Task: estimate the HSE06 result for the (001) facet of ScAlGe (space group I4/mmm, no. 139) (slab thickness = 13.7 Å).
Answer: DOS within ~0.2 eV of EF 0.325 states/eV per atom

Q: What does vdW-DF3-opt1 give for the (010) facet of NbRu2NiAl2 (space group Amm2, no. 38) (slab thickness = 6.3 Å)?
A: The DOS within ~0.2 eV of EF is 0.726 states/eV per atom.

Q: What does SCAN+rVV10 give for ZrCuGa (space group P-6m2, no. 187)?
A: The DOS within ~0.2 eV of EF is 0.280 states/eV per atom.

Task: estimate the HISS result for the (110) surface of Ca3CuN2O (space group P4/mmm) (7.4 Å film).
Answer: DOS within ~0.2 eV of EF 0.328 states/eV per atom

Q: What does HSE06 give for the (010) surface of MnRhP (space group Pnma) (5.4 Å film)?
A: The DOS within ~0.2 eV of EF is 0.453 states/eV per atom and the spin polarisation of the electronic states near the Fermi level is 12.15 %.

Task: estimate the r2SCAN+rVV10 result for the (110) facet of Ca2Pd3 (space group Cmce, no. 64) (slab thickness = 7.0 Å).
Answer: DOS within ~0.2 eV of EF 0.387 states/eV per atom

Q: What does vdW-DF2 give for LaCoPdSb2 (space group P4/nmm)?
A: The DOS within ~0.2 eV of EF is 0.531 states/eV per atom.

Q: What does PBEsol give for Heusler TiCo2Al (space group Fm-3m, no. 225)?
A: The DOS within ~0.2 eV of EF is 0.512 states/eV per atom, the Fermi velocity averaged over the Fermi surface is 2.972 10⁵ m/s, the spin polarisation of the electronic states near the Fermi level is 52.44 % and the largest single-site spin moment (m_max) is 0.554 Bohr magnetons.
As measured, TiCo2Al (Fm-3m) has an ordered moment of 0.35 μB (for Co).